Simulation summary

Formula	Space group	Case	Method	Result	expt.
TlYTe4	I4/mcm	(001) surface	r²SCAN+rVV10	surface energy γ 0.3 J m-2	-
WYBaCsO₆	F4̄3m	(110)-oriented surface	r²SCAN	surface energy γ 1.0 J m-2	-
TlLu₂C	P6₃/mmc	-	r²SCAN	magnetic moment 0.0 Bohr magnetons per atom	-
Bi₂CdPt₂Lu	I4̄2d	-	r²SCAN+rVV10, with independent particles	film extinction coefficient at 248 nm 2.02; n (film, λ = 248 nm) 2.15	-
La3YSi8	P-4m2	spin-orbit: if heavy	linear response in r²SCAN	electron-phonon coupling strength 0.57	-
Al₂₉Ag₇Ta₄	P4/mmm	-	r²SCAN, for the best-conducting or the mean polarisation	lowest plasmon excitation energy (polarization-averaged or polarized along the best-conducting direction) 16.19 eV	-
ZnAl2SiN4	P-42m	-	r²SCAN	magnetic moment 0.0 Bohr magnetons per atom	-
tritin tetraoxide (Sn₃O₄)	P2₁/c	-	a photodiode's simulation (drift-diffusion, with HSE06's gap and AMSET on r²SCAN's bands)	product of 3 dB bandwidth and QE 0.00 GHz; quantum efficiency η at λ = 580 nm 0.00 %	-
gamma′-V2O5	Pnma	-	r²SCAN+rVV10	atomic volume 13 Å³ per atom	V2O5 (Pmmn): volume = 12.65 Å³/atom (diffraction)
Ga₅AuTe₈	P4̄2m	-	HSE	calculated E_g 0.9 eV	-
Hf₂CN₂F₆	P4₂/mcm	-	r²SCANh	total (electronic + ionic) dielectric constant 14	-
Sn₃Co₄LaSb₉	P1	-	r²SCAN+rVV10	E_f -0.3 eV atom⁻¹	-
iron(II) metasilicate (FeSiO₃)	C2/c	-	r²SCAN+U	E_f -2.5 eV atom⁻¹	FeSiO3 (ferrosilite, Pbca): formation enthalpy = -2.4758 eV/atom (298.15 K)
Fe₂BiGdO₆	Pmn2₁	(010)-oriented surface	r²SCAN	surface energy γ 0.8 J m-2	-
OsSc₄Cl₄	C2/c	-	r²SCAN+rVV10	bulk modulus B_0 59 GPa	-
GeSi4S6	F-43m	carriers: both	PBEsol, with HSE06's band energies	electron mobility along the highest-mobility axis (full matrix elements) 340 cm²/(V s); product of the electron mobility and the 3/2 power of the relative DOS effective mass 51 cm²/(V s); electron transport lifetime τ_tr 61 fs; n-type Seebeck coefficient magnitude predicted by that model for 10¹⁸ carriers/cm³ 290 uV/K; relative contribution of acoustic phonons to the resistivity for conduction electrons, to the nearest 5 per cent 0.00 %; HSE06 electron DOS effective mass 0.28 m₀	-
CrWO4	C2/m	-	r²SCAN	magnetic moment 0.0 Bohr magnetons per atom	-
BiRa₂O₄	I4/mmm	(211)-oriented surface	r²SCAN	surface energy γ 0.6 J m-2	-
NiCoGe₄	P4/mmm	spin-orbit: if heavy	linear response in r²SCAN	electron-phonon coupling strength 0.32	-
Ga₁₆Ni₇Sc₆	Fm3̄m	-	r²SCAN	shear modulus μ 49 GPa; tensile modulus 130 GPa	-
Hf₅BN₄	I4/m	(110)-oriented surface	r²SCAN	surface energy γ 2.1 J m-2	-
Ti4C3	Cmmm	(010) surface	r²SCAN	surface energy γ 2.1 J m-2	-
NaLi2Ba3Ag2Po2Te6	Cmm2	-	r²SCAN+rVV10	minimum plasma energy over polarizations 0.04 eV; ratio of the second-largest to the largest principal plasma energy 0.98; solar absorptance of a flat surface 51 %; T_vis (daylight, 10 nm thick film) 85 %; plasmonic quality factor −ε_1/ε_2 at 633 nm 0.00; reflectance R at λ = 633 nm 45 %	-
VRuO₄	Pc	-	r²SCAN	shear modulus μ 98 GPa; tensile modulus 257 GPa	-
VTiO₄	Aem2	-	HSE06, on the structure from r²SCAN, of the electrons alone, at long wavelengths	optical birefringence 0.293; refractive index 2.236	-
Al₂MgSe₄	I4̄	-	r²SCAN+rVV10	E_f -1.2 eV atom⁻¹	-
Zr3SeS5	P31m	-	r²SCAN+rVV10	mass per unit volume 4.05 g/cc; decomposition energy (negative if stable) 1 meV atom⁻¹; E_coh 5.76 eV atom⁻¹	-
AgThNTe	P4/nmm	-	MPB, on r²SCAN with the gap of HSE06	min. pitch of two adjacent waveguides operating at 633 nm 460 nm	-
ZrNb8	R-3	(10-10) surface	r²SCAN	electron work function 4.5 eV	-
Ra2PbTiO6	P63/mmc	-	HSE	calculated E_g 1.9 eV	-
Si₃As₄O₁₂	P1	-	HSE	calculated E_g 5.0 eV	-
HfGeBr3Cl3	R3	-	r²SCAN	E_f -1.4 eV atom⁻¹	-